C2H6Cl5SeTa (space group Cmc21), +3.38% shear strain between [001] and [100]
functional: MACE-MPA-0+D3(BJ) (machine-learned potential)
E_strained − E_unstrained: -0.095 meV/atom
shear component of the stress tensor: -0.053 GPa

Zr4GaSi (space group I422), pressure: 3 GPa
functional: PBEsol
mean atomic volume: 18.8 Å³/atom

Ni2MnSb (space group P42/mmc)
functional: PET-OMat-S (machine-learned potential)
G_Hill: 30.09 GPa
modulus of elasticity (Hill average): 83.33 GPa
highest phonon frequency at q = 0 for the cell used in the calculation: 238.6 cm-1
configurational energy (Fm-3m ordering taken as zero): 133.0 meV/atom
isotropic Poisson ratio (VRH): 0.385
longitudinal sound speed in the polycrystalline material: 4.351 km/s

RbNiO6I (space group P312), pressure: 1.5 GPa
functional: revTPSS
electron effective mass: 3.02 m0

ReRh5Ni2 (space group I4/mmm)
functional: PBEsol
lattice constant a: 3.785 Å
lattice constant c: 14.41 Å
density: 13.15 g/cm^3
mean NN distance: 2.580 Å
shortest Re–X distance (X in the first shell): 2.641 Å
largest Re–ligand distance in the first coordination shell: 2.677 Å

tetragonal TiRh
functional: PET-MAD-S 1.6 (machine-learned potential)
mean atomic volume: 14.8 Å³/atom
measured: volume 14.95 Å³/atom (diffraction)

RhNiAl (space group P3m1)
functional: r²SCAN
D(E) averaged from about 0.2 eV below to about 0.2 eV above E_F: 0.830 states/eV per atom
degree of spin polarisation around E_F: -27.86 %
largest single-site spin moment (m_max): 0.921 μB

Ni2BC (space group P-1)
functional: r²SCAN
density: 6.928 g/cm^3
mean NN distance: 1.778 Å

Zr4RuRh (space group P4/mmm)
functional: WC
computed bandgap energy: 0.00 eV

CaTiCl6 (space group R-3)
functional: HSE06+BSE
median ħω of optical transitions: 6.381 eV

Zr4Mo2C3 (space group P3m1)
functional: PBEsol
D(E) averaged from about 0.2 eV below to about 0.2 eV above E_F: 0.990 states/eV per atom

Ti3C2Si (space group P63/mmc), at 1.5 GPa
functional: r²SCAN
D(E) averaged from about 0.4 eV below to about 0.4 eV above E_F: 0.299 states/eV per atom

Y4AsP2Sb (space group Imma), Imma configuration, 62% heteroatomic pairs
functional: PBEsol
mean atomic volume: 24.2 Å³/atom

CaPt2GaPb (space group P4/nmm)
functional: SCAN
computed bandgap energy: 0.00 eV

NiMnSb2O8 (space group Cmmm)
functional: PET-OMat-S (machine-learned potential)
remark: without LO-TO splitting
highest Γ-point phonon frequency: 704 cm-1

Hf4ZrSe8Te2 (space group P3m1)
functional: r2SCAN+rVV10
D(E) averaged from about 0.4 eV below to about 0.4 eV above E_F: 0.170 states/eV per atom

VPtSe3Te (space group C2/m)
functional: rev-vdW-DF2
D(E) averaged from about 0.4 eV below to about 0.4 eV above E_F: 0.573 states/eV per atom
degree of spin polarisation around E_F: 46.31 %
largest single-site spin moment (m_max): 1.349 μB

Ir8Li3ZnGe4 (space group I4/mmm)
functional: GAM
D(E) averaged from about 0.4 eV below to about 0.4 eV above E_F: 0.236 states/eV per atom

PtCo2Ni2Al5 (space group R3m)
functional: HSEsol
computed bandgap energy: 0.00 eV

InZrCu4 (space group F-43m)
functional: PBEsol
D(E) averaged from about 0.2 eV below to about 0.2 eV above E_F: 0.641 states/eV per atom

MnCo7 (space group P-6m2)
functional: SevenNet-l3i5 (machine-learned potential)
B_0: 109 GPa

Ba3SnO5 (space group P-43m), lattice parameters set to Ba3GeO5 values
functional: HSE06
computed bandgap energy: 2.70 eV

α-dipotassium ditelluride, pressure: 0.5 GPa
functional: AM05
remark: doubtful: differences from other cells or methods may come from unequal k-meshes, smearings or other settings
mean atomic volume: 41.0 Å³/atom
measured: KTe (P-62m) at ambient pressure: volume 43.66 Å³/atom (diffraction)

C4H4Cl2 (space group P-1), pressure: 4.5 GPa
functional: evGW@r2SCAN
computed E_g^dir: 4.894 eV